crystal & symmetry & system & theory & remark & result & observed \\
\hline
SrPdCd & P-6m2 & - & HSE06 & doubtful & mean Fermi speed 8.347 10⁵ m/s & - \\
Ta2CB & P-6m2 & - & AM05 & - & volume 13.4 Å^3/atom & - \\
MoAgZn2 & P4/mmm & - & WC & - & average DOS within approximately ±0.2 eV of the Fermi level 0.316 states/eV per atom; mean Fermi speed 7.455 10⁵ m/s & - \\
Ta3Te2 & I4/mmm & - & r²SCAN+D3(BJ) & - & average DOS within approximately ±0.4 eV of the Fermi level 0.510 states/eV per atom & - \\
Al2AsSb & R3m & - & vdW-DF2 & - & hole effective mass (harmonic mean over directions) 0.209 mₑ & - \\
MgHg2ZnTeS3 & Cm & - & DD-r²SCANH & - & theoretical Eg 1.67 eV & - \\
InGa4AsBi4 & R3m & - & r²SCAN+D3(BJ) & doubtful: it includes the strain energy of another functional's geometry & E_form -0.02 eV atom⁻¹ & - \\
KRbLiVTe4 & I-4 & - & PET-MAD-S 1.6+D3(BJ) (machine-learned potential) & - & volume 36.0 Å^3/atom & - \\
AuAgF6 & R-3 & - & HSE06 & - & theoretical smallest direct gap 1.726 eV & - \\
In2BiP & P-4m2 & - & r2SCAN & - & highest Gamma-point phonon wavenumber of the calculated cell 273.1 cm⁻¹; energy of mixing ΔE_mix (reference states: InP and InBi, both in space group F-43m) 84.56 meV atom⁻¹ & - \\
WS2 (tungsten disulfide) & P6_3mc & - & rev-vdW-DF2 & - & volume 17.8 Å^3/atom & WS2 (R3m): volume 17.74 Å³/atom (diffraction) \\
PtS & P42/mmc & -1.5% uniaxial strain along [100] & revTPSS & - & strain energy 1.814 meV atom⁻¹; σ (uniaxial, tension positive) -2.055 GPa & - \\
MgAg3B & P63/mmc & - & PET-OMAD-S (machine-learned potential) & - & shear modulus (VRH average) 40.04 GPa; Young's modulus (Voigt–Reuss–Hill average) 106.8 GPa; C11 152.7 GPa; C12 82.66 GPa; C13 84.11 GPa; C33 151.6 GPa & - \\
NbNiAs & P-62m & - & PBEsol & - & ρ(300 K) 54.4 uOhm cm & - \\
Fe7Ga & I4/mmm & under biaxial strain of -1.5% in the (110) plane & AM05 & - & theoretical Eg 0.00 eV & - \\
KNa2BN2 & I4/mmm & - & HSE06 & - & theoretical Eg 3.06 eV & - \\
Zn2SSe & P-4m2 & under biaxial strain of +0.8% in the (001) plane & DD-RSH-CAM & - & theoretical smallest direct gap 3.413 eV & - \\
Mn2C & I4/mcm & - & HSE06 & doubtful: it relaxed to a cell whose proportions differ from the given one's by over 8% & average DOS within approximately ±0.4 eV of the Fermi level 0.442 states/eV per atom; DOS spin polarization near EF -17.48 %; highest Gamma-point phonon wavenumber of the calculated cell 510.9 cm⁻¹; largest atomic spin magnetic moment 3.590 Bohr magnetons & - \\
Ta2N (ditantalum nitride) & P6_3/mmc & - & HSE06 & - & volume 13.3 Å^3/atom & - \\
Sr2PtH4 & I4/mmm & - & N12-SX & - & volume 14.8 Å^3/atom & - \\
Rh2In2Sn & P-3m1 & under biaxial strain of -3% in the (0001) plane & HSE06 & - & volume 18.4 Å^3/atom & - \\
GePdNi2Si2 & P4mm & - & MACE-MPA-0 (machine-learned potential) & without LO-TO splitting & highest-frequency Γ mode without LO–TO splitting 311 cm⁻¹ & - \\
monoclinic WO3 & P21/c & - & PBEsol & - & a-axis length 7.613 Å; b 7.503 Å; c-axis lattice parameter 10.78 Å; D_calc 7.036 g/cc; mean distance to the closest neighbouring atom 1.798 Å; conventional-cell β 134.7 degrees & a = 7.297, b = 7.528, c = 7.68 Å (monoclinic, powder, P21/n setting, XRD Rietveld refinement, on the paper's own axes), density 7.16 g/cm³ (specific gravity) \\
YNiSi2 & R-3m & - & PET-OMat-S (machine-learned potential) & - & volume 16.5 Å^3/atom & - \\